HgCdSTe (space group R3m), -0.75% biaxial strain in the (10-10) plane by DFT (PBEsol) -> strain normal to the (10-10) plane 0.853 %
ZnS (space group P63/mmc) by PBE+D3(BJ) (remark: doubtful: it includes the strain energy of another functional's geometry) -> energy relative to the P3m1 structure 277.7 meV/atom
anatase-type SnO2 (space group I41/amd) by optB88-vdW (remark: doubtful) -> hole mass (harmonic mean over directions) 4.707 m_e
bcc Co by DFT (PBE) -> volume 11.1 Å³/atom; vs experimental value: Co (Fm-3m): volume 11.13 Å³/atom (diffraction)
gallium scandium nitride GaSc3N4 (space group I4/mmm) by DFT (PBE) -> density 4.828 g/cm³, mean distance to the nearest neighbour 2.222 Å, lattice constant a 4.482 Å, lattice constant c 17.84 Å
lead scandium vanadium oxide Pb2ScVO6 (space group Amm2) by DFT (PBEsol) -> mean electron effective mass 1.45 m_e
rock-salt NaBr, at a pressure of 6 GPa by rSCAN -> mean electron effective mass 0.30 m_e
H2NiSO5 (space group C2/c), +1% uniaxial deformation along [001] by DFT (PBE) -> lattice constant a 6.755 Å, lattice constant b 7.788 Å, lattice constant c 7.567 Å, density 3.221 g/cm³, mean distance to the nearest neighbour 1.392 Å, shortest distance from S to its first shell of neighbours 1.479 Å; vs experimental value: H2NiSO5 (monoclinic kieserite type (alpha), C2/c): a = 6.829, b = 7.605, c = 7.463 Å (single crystal, 293 K, C2/c setting, single-crystal XRD, on the paper's own axes); unstrained H2NiSO5 (monoclinic, C2/c): density 3.357 g/cm³ (293 K, X-ray density, powder X-ray diffraction)
indium selenide InSe (space group Pnnm) by DFT (PBEsol) -> density 6.307 g/cm³, mean distance to the nearest neighbour 2.644 Å, lattice constant a 4.471 Å, lattice constant b 11.05 Å, lattice constant c 4.130 Å, mean distance from the Se site to its 3 nearest neighbours 2.690 Å; vs experimental value: InSe (phase not stated): density 5.55 g/cm³
D022 TiAl3 by MACE-MPA-0 (machine-learned potential) -> bulk modulus 127 GPa; vs experimental value: bulk modulus 105.6 GPa (tI8, polycrystal, average of single-crystal constants)
GeSi3 (space group P3m1) by DFT (PBEsol) -> shear modulus (Hill average) 58.78 GPa, Young's modulus (Hill average) 144.1 GPa, elastic constant C11 176.4 GPa, elastic constant C12 50.14 GPa, elastic constant C13 33.48 GPa
Na2O (space group Fm-3m), +3% shear strain between [001] and [110] by DFT-LDA -> mean electron effective mass 0.33 m_e
intermetallic Ag3CuCo2Sn2 (space group Amm2), -1.5% uniaxial deformation along [100] by DFT (PBEsol) -> lattice constant a 4.436 Å, lattice constant b 5.746 Å, lattice constant c 9.753 Å, density 9.918 g/cm³, mean distance to the nearest neighbour 2.639 Å, shortest distance from Co to its first shell of neighbours 2.446 Å
lanthanum boride LaB6 (space group Pm-3m) by DFT (PBE) -> density of states within about 0.2 eV of the Fermi level 0.135 states/eV per atom
indium sulfide InS (space group P63/mmc), NiAs-type starting geometry by DFT (PBE) -> theoretical band gap 0.00 eV; vs experimental value: InS (orthorhombic, Pnnm): band gap 1.9 eV
gadolinium nickel iridium germanide GdNiIrGe2 (space group P4/nmm) by PBE+U -> volume 17.6 Å³/atom
nickel molybdenum silicide Ni6MoSi6 (space group P6/mmm), under biaxial strain of +2.4% in the (0001) plane by MACE-MPA-0 (machine-learned potential) -> energy relative to the unstrained cell 15.97 meV/atom, mean in-plane stress, positive in tension 8.395 GPa
intermetallic MnFe2Ni9 (space group P4/mmm) by r2SCAN meta-GGA (remark: doubtful: it includes the strain energy of another functional's geometry) -> formation energy -0.16 eV/atom
intermetallic Hf4AgZnAl6 (space group C2/m) by DFT (PBEsol) -> formation energy -0.42 eV/atom
YTiO3 (space group Pm-3m) by r2SCAN meta-GGA -> volume 11.5 Å³/atom; vs experimental value: YTiO3 (Pnma): volume 11.47 Å³/atom (127 K, diffraction)
lanthanum scandium lutetium oxide LaSc2LuO6 (space group R32) by DFT (PBE) -> volume 13.0 Å³/atom
nickel palladium silicide NiPdSi2 (space group Pmn21), cell parameters taken from PtPdSi2 by DFT (PBE) -> mean distance to the nearest neighbour 2.420 Å, mean distance from the Ni site to its 10 nearest neighbours 2.683 Å
SnSi7C8 (space group R3m), under +2.4% shear between [0001] and [1-100] by revTPSS -> hole mass (harmonic mean over directions) 0.595 m_e
K2CoSe2 (space group Ibam), no spin by r2SCAN meta-GGA -> volume 27.4 Å³/atom
tetragonal BaTiO3 by DFT (PBEsol) -> lattice constant a 3.968 Å, lattice constant c 4.070 Å, density 6.044 g/cm³, mean distance to the nearest neighbour 2.089 Å; vs experimental value: a = 3.995, c = 4.034 Å (tetragonal, phase stable 278-393 K), density 6.02 g/cm³ (tetragonal, calculated from crystal structure)
WMo3S7Te (space group P3m1) by GFN1-xTB (tight binding) -> mean electron effective mass 0.85 m_e
cobalt silver indium antimonide CoAgInSb (space group Pmn21) by PET-OMat-S (machine-learned potential) -> formation energy 0.09 eV/atom
InSbTe3, free-standing 2D crystal by RPBE -> work function 4.93 eV
bismuth tantalum oxide BiTaO4 (space group Pbcn) by DFT (PBE) -> volume 14.6 Å³/atom; vs experimental value: BiTaO4 (Pnna): volume 13.72 Å³/atom (diffraction)
intermetallic MnAu (space group Pm-3m) by PET-OMat-S (machine-learned potential) (remark: not the ground state) -> volume 16.6 Å³/atom
intermetallic Eu2Cu3Ga5 (space group P-4m2) by PBE+U -> volume 19.6 Å³/atom
barium gallium tantalum oxide Ba2GaTaO6 (space group P4/mmm) by HSE06 hybrid DFT -> theoretical band gap 2.64 eV